K₂PdC₂ in No. 164, -2.25% biaxial strain in the (10-10) plane, other dimensions held by DFT-PBEsol (remark: doubtful) → m_e* 0.33 m0
GaAl₂InO₆ in No. 146, +1.5% shear strain between [1-100] and [0001] by DFT-PBEsol → computed band-gap energy 3.13 eV
Al₅P₃As₂ in No. 160, +3% biaxial strain in the (0001) plane by DFT-PBEsol → m_e* 0.33 m0
Ni6GaAl in P4/mmm, at 1.5 GPa by PW91 → net spin moment 0.18 Bohr magnetons per atom
Rb2TeO3 in C2/m by DFT-PBEsol → lattice constant a 11.62 Å, b-axis length 6.441 Å, lattice parameter c 7.454 Å, crystal density 4.149 g/cm^3, avg. NN distance r_NN 2.208 Å, β angle of the conventional unit cell 96.22 degrees
cubic aluminum phosphide, +1.12% shear strain between [110] and [001] by DFT-PBE (remark: without LO-TO splitting) → highest Γ-point phonon frequency 435 cm-1 [lab value: unstrained AlP (zincblende, F-43m): zone-centre TO phonon = 439.4 cm⁻¹ (single crystal)]
alpha-quartz silica in No. 154, +1% biaxial strain in the (0001) plane, other dimensions held by DFT-PBEsol (remark: doubtful) → hole effective mass (harmonic mean over directions) 3.320 m0
AlIn₂GaO₆ in No. 146 by DFT-PBE → crystal density 6.367 g/cm^3, avg. NN distance r_NN 1.974 Å, lattice constant a 5.260 Å, lattice parameter c 13.79 Å, mean bond length between the Al site and its 6 nearest neighbours 1.965 Å
barium aluminum tantalate (Ba₂AlTaO₆) in No. 123 by revPBE → hole effective mass (harmonic mean over directions) 1.447 m0
KSrTiBiO6 in F-43m by SevenNet-0 (machine-learned potential) (remark: without LO-TO splitting) → highest Γ-point phonon frequency 710 cm-1
Ba2HfO4 in I4/mmm by DFT-PBEsol → ⟨ε_∞⟩ 4.456, orientationally averaged refractive index in the long-wavelength limit 2.111, Δn (n_e − n_o) 0.026
AuCu₅I₆ in No. 156 by DFT (LDA) → computed band-gap energy 0.71 eV
Pt₃Ni₄ in No. 8, no spin by LDA (VWN) (remark: doubtful) → D(E) averaged from about 0.4 eV below to about 0.4 eV above E_F 1.887 states/eV per atom
TiCuAl2 in R3m by PET-OMat-S (machine-learned potential) → G_H 37.83 GPa, Young's modulus E in the Hill approximation 100.9 GPa, C11 140.5 GPa, C12 98.50 GPa, C13 48.01 GPa, C33 246.2 GPa
MgZnSn₂O₆ in No. 146 by DFT-PBE → hole effective mass (harmonic mean over directions) 2.036 m0
zinc blende beryllium oxide by r2SCAN+D4 → atomic volume 6.8 Å^3/atom [lab value: BeO (P63mc): volume = 6.90 Å³/atom (diffraction)]